Calculated properties

At the DFT (LDA) level, Co₂Si in No. 225 ((001) in-plane biaxial strain of -2%) shows a cell volume per atom of 11.3 Å³ per atom. When unstrained Co2Si (Pnma) is measured, the volume is 10.89 Å³/atom (diffraction).

According to AM05, LaAu₂AgAl₂ in No. 164 has a mean density of states in a window of roughly ±0.2 eV centred on E_F of 0.516 states/eV per atom.

According to HSEsol+SOC, Pb₃Ge₅ in No. 38 ((010) in-plane biaxial strain of +1.5%) has a calculated bandgap energy of 0.00 eV.

At the DFT (r2SCAN) level, La₆MoO₁₂ in No. 148 (+1.5% biaxial strain parallel to (101̄0), zero out-of-plane strain) shows an average distance from each atom to its closest neighbor of 2.203 Å, a shortest center-to-vertex distance in the La coordination polyhedron of 2.338 Å and a maximum distance from La to its first-shell neighbors of 2.847 Å.